Calculated properties

## α-uranium trioxide [P-3m1], Cl substitutional on O (ClO) (2-fold site), 1 of 27 replaced
revM11 results
remark: doubtful: the cells may differ in a second way, such as a distortion that only some of them made, so their differences needn't come from the stated change
theoretical widest DOS gap near the Fermi level E$_{F}$: 7.437 eV
theoretical energy gap between occupied and unoccupied states: 7.437 eV
measured: UO3 (P-3m1): band gap = 2.26 eV (film, UV-vis spectroscopy)

## Ni$_{2}$Ge$_{3}$O$_{8}$(100) slab [C2/m], 14.1 Å thin film
rigid-ion Morse (force field) results
surface energy σ: 0.93 J/m^2

## Ti$_{6}$GaC(11-20) slab [R-3], 11.6 Å thin film
DFT-HSE06 results
theoretical energy gap: 0.00 eV

## Eu$_{2}$PI(11-20) slab [R-3m], 8.5 Å thin film
SevenNet-l3i5 (machine-learned potential) results
surface energy σ: 0.61 J/m^2

## HfTiGe [P-62m], (10-10) surface, 18.2 Å film
DFT-HSE06 results
remark: doubtful: it includes the strain energy of another functional's geometry
surface energy σ: 2.45 J/m^2

## HgZnSSe(010) slab [Pm], 6.0 Å thin film
DFT-r2SCAN results
surface energy σ: 0.29 J/m^2

## Ba$_{3}$AlN$_{3}$(0001) slab [P6$_{3}$/m], 11.1 Å thin film
r2SCAN+D3(BJ)-ATM+SOC results
ionization energy: 2.82 eV

## Ni$_{4}$Si(110) slab [I4/m], 11.5 Å thin film
DFT-HSE06 results
remark: doubtful: it includes the strain energy of another functional's geometry
surface energy σ: 2.39 J/m^2

## Zr$_{2}$AgIn [P4/mmm]
DFT-r2SCAN results
formation energy: -0.23 eV atom⁻¹

## PbAl2ZrO6 [P-3m1]
MACE-MPA-0 (machine-learned potential) results
cell volume per atom: 12.5 A^3/atom

## CrFe$_{4}$Rh [F-43m]
DFT-r2SCAN results
cell volume per atom: 13.0 A^3/atom

## Ba$_{3}$SiS$_{2}$O$_{3}$ [R3m]
DFT-PBEsol results
lowest photon energy hν with α ≥ 10 μm⁻¹: 3.365 eV
optical reflectivity at a wavelength of 589 nm: 15.00 %
index of refraction at 589 nm: 2.264
optical constant k at λ = 589 nm: 0.000
index of refraction at 193 nm: 2.389
optical constant k at λ = 193 nm: 1.355